DFT-PBEsol gives a (110)-oriented slab of scandium monosulfide (ScS) (about 11 Å thick, with In for the outermost Sc) an E_vac − EF of 3.7 eV.

DFT (LDA) predicts that ordered W0.25Mo0.75(010) surface (space group Cmmm) (11.1 Å film) has an E_vac − EF of 4.8 eV.

DFT-PBE gives the (10-10) face of gallium(II) selenide (GaSe) (space group P6_3/mmc) (13.3 Å film) an E_vac − EF of 4.8 eV. Experimentally, GaSe (P-6m2) has a work function of 5.2 eV (ultraviolet photoemission in ultrahigh vacuum).

DFT-PBE predicts that NiPdSi2(100) surface (space group Pmn2_1) (6.8 Å film) has an E_vac − EF of 4.6 eV.